Computed values

According to r²SCANh, fluorite-type LuH₂ in Fm-3m, #225 has a lattice constant a of 5.001 Å. Experimentally, LuH2 (Fm-3m) has a = 5.033 Å (cubic fluorite-type, powder).
At the PBE level, B20 CoSi in P2₁3, #198 shows a lattice constant a of 4.431 Å. Experimentally, CoSi (P213) has a = 4.438 Å (B20 (FeSi type)).
At the LAK level, Zn2PN3 in Cmc21 shows a lattice constant a of 9.430 Å, a b lattice parameter of 5.511 Å and a lattice parameter c of 4.965 Å. Measurements on Zn2PN3 (Cmc21) find a = 9.378, b = 5.477, c = 4.924 Å (powder X-ray diffraction, on the paper's own axes).
At the vdW-DF-cx level, PtTe in R-3m, #166 shows a lattice constant a of 3.973 Å and a lattice parameter c of 19.905 Å. As measured, PtTe (R-3m) has a = 3.961, c = 19.815 Å (ZrCl-type rhombohedral, 200 K, hexagonal setting, single crystal x-ray diffraction).
According to revPBE+D3, rock-salt AgBr has a lattice constant a of 5.713 Å. Experiment gives AgBr (Fm-3m) a = 5.767 Å (rock salt).
According to MS2, wulfenite (PbMoO₄) has a lattice constant a of 5.438 Å and a lattice parameter c of 12.023 Å. When it is measured, a = 5.43, c = 12.11 Å (wulfenite).
At the vdW-DF3-opt2 level, Ti₅Ge₃ in P6₃/mcm, #193 shows a lattice constant a of 7.532 Å and a lattice parameter c of 5.171 Å. When it is measured, a = 7.537, c = 5.223 Å (Mn5Si3 type, X-ray diffraction).
At the HSE06+D3 level, ferroselite (FeSe₂) shows a lattice constant a of 4.692 Å, a b lattice parameter of 5.698 Å and a lattice parameter c of 3.552 Å. In experiments on FeSe2 (Pnnm), a = 4.783, b = 5.777, c = 3.579 Å (50 K, diffraction, on the paper's own axes).
According to LAK, K2Mg(CO3)2 in R-3m has a lattice constant a of 5.143 Å and a lattice parameter c of 17.130 Å. As measured, it has a = 5.154, c = 17.288 Å (single crystal, synchrotron single-crystal XRD).
At the PBEsol level, SrFe₁₂O₁₉ in P6₃/mmc, #194 shows a lattice constant a of 5.574 Å and a lattice parameter c of 21.884 Å. Experimentally, it has a = 5.884, c = 23.063 Å (M-type hexagonal).
According to r2SCAN, Ba2InSbSe5 in Cmc21 has a lattice constant a of 4.329 Å, a b lattice parameter of 19.279 Å and a lattice parameter c of 13.290 Å. As measured, it has a = 4.305, b = 18.968, c = 13.034 Å (153 K, diffraction, on the paper's own axes).
At the PBE0 level, double perovskite Ca₂InNbO₆ shows a lattice constant a of 5.510 Å, a b lattice parameter of 5.708 Å, a lattice parameter c of 9.650 Å and a β of 124.94 deg.
At the vdW-DF-cx level, Cs₃Cu₂I₅ in Pnma, #62 shows a lattice constant a of 10.051 Å, a b lattice parameter of 11.553 Å and a lattice parameter c of 14.113 Å. When Cs3Cu2I5 (Pnma) is measured, a = 10.147, b = 11.675, c = 14.386 Å (diffraction, on the paper's own axes).
At the r2SCAN level, PbB₄O₇ in Pmn2₁, #31 shows a lattice constant a of 10.864 Å, a b lattice parameter of 4.462 Å and a lattice parameter c of 4.251 Å. Experimentally, it has a = 10.86, b = 4.463, c = 4.251 Å (293 K, diffraction, on the paper's own axes).
According to PBEsol, sulvanite Cu₃NbS₄ has a lattice constant a of 5.425 Å. As measured, it has a = 5.501 Å (powder XRD).
According to r2SCAN, GaF3 in R-3c has a lattice constant a of 4.944 Å and a lattice parameter c of 13.133 Å. Experiment gives it a = 5, c = 12.97 Å (VF3 type).
According to r²SCANh, alpha-MoO₃ has a lattice constant a of 14.461 Å, a b lattice parameter of 3.663 Å and a lattice parameter c of 3.915 Å. When MoO3 (Pnma) is measured, a = 13.86, b = 3.697, c = 3.962 Å (diffraction, on the paper's own axes).
At the HSEsol level, InI in Cmcm, #63 shows a lattice constant a of 4.765 Å, a b lattice parameter of 12.522 Å and a lattice parameter c of 4.731 Å. Experiment gives it a = 4.763, b = 12.781, c = 4.909 Å (diffraction, on the paper's own axes).
According to r2SCAN, 1T-ZrSe2 in P-3m1 has a lattice constant a of 3.808 Å. When it is measured, a = 3.79, c = 6.18 Å (CdI2 type).
At the PBE level, C15 NbCr₂ in Fd-3m, #227 shows a lattice constant a of 6.949 Å. As measured, it has a = 6.974 Å (diffraction).
According to r²SCANh, K2NiF4-type Ba₂ZrS₄ has a lattice constant a of 4.977 Å and a lattice parameter c of 15.796 Å. Measurements on Ba2ZrS4 (I4/mmm) find a = 4.854, c = 15.911 Å (single crystal, 100 K, single-crystal X-ray diffraction).
At the r²SCANh level, BaY₂CuO₅ in Pnma, #62 shows a lattice constant a of 12.137 Å, a b lattice parameter of 5.649 Å and a lattice parameter c of 7.140 Å. As measured, it has a = 12.176, b = 5.659, c = 7.133 Å (diffraction, on the paper's own axes).
According to HSEsol, delta-TiH₂ in Fm-3m, #225 has a lattice constant a of 4.350 Å. In experiments on TiH2 (Fm-3m), a = 4.44 Å (fcc, made by self-propagating combustion synthesis, X-ray diffraction).
At the PBE+D3 level, Re2P in Pnma shows a lattice constant a of 5.534 Å, a b lattice parameter of 2.926 Å and a lattice parameter c of 10.010 Å. Experiment gives it a = 5.54, b = 2.939, c = 10.04 Å (diffraction, on the paper's own axes).
At the vdW-DF3-opt2 level, LiEuPSe4 in Ama2 shows a lattice constant a of 9.712 Å, a b lattice parameter of 9.797 Å and a lattice parameter c of 7.269 Å. Measurements on LiEuPSe4 (Ama2) find a = 10.559, b = 10.415, c = 6.492 Å (crystal structure refinement, on the paper's own axes).
At the LDA level, BaZnOS in Cmcm, #63 shows a lattice constant a of 3.869 Å, a b lattice parameter of 12.601 Å and a lattice parameter c of 5.979 Å. Experimentally, BaZnOS (Cmcm) has a = 3.962, b = 12.854, c = 6.117 Å (240 K, diffraction, on the paper's own axes).
According to revPBE+D3, Heusler Pd₂HfIn has a lattice constant a of 6.496 Å. Measurements on Pd2HfIn (Fm-3m) find a = 6.53 Å (polycrystal, powder XRD).
According to revTPSS, lawsonite (CaAl₂Si₂O₇(OH)₂·H₂O) in Cmcm, #63 has a lattice constant a of 5.851 Å, a b lattice parameter of 8.853 Å and a lattice parameter c of 13.185 Å. When CaAl2Si2O7(OH)2·H2O (Cmcm) is measured, a = 5.854, b = 8.797, c = 13.139 Å (diffraction, on the paper's own axes).
According to PBE+D3, Eu2W3O12 in C2/c (remark: D3 may have made this false) has a lattice constant a of 7.720 Å, a b lattice parameter of 11.564 Å, a lattice parameter c of 11.581 Å and a β of 109.71 deg.
According to LDA, cuprostibite (Cu₂Sb) has a lattice constant a of 3.923 Å and a lattice parameter c of 5.953 Å. When Cu2Sb (P4/nmm) is measured, a = 4 Å (tP6).
According to PBE, santarosaite (CuB₂O₄) has a lattice constant a of 11.595 Å and a lattice parameter c of 5.688 Å. In the lab, it shows a = 11.484, c = 5.62 Å (tetragonal).
According to LDA, C15 ZrCr₂ has a lattice constant a of 6.986 Å. When it is measured, a = 7.207 Å (C15 Cu2Mg type, high-temperature phase).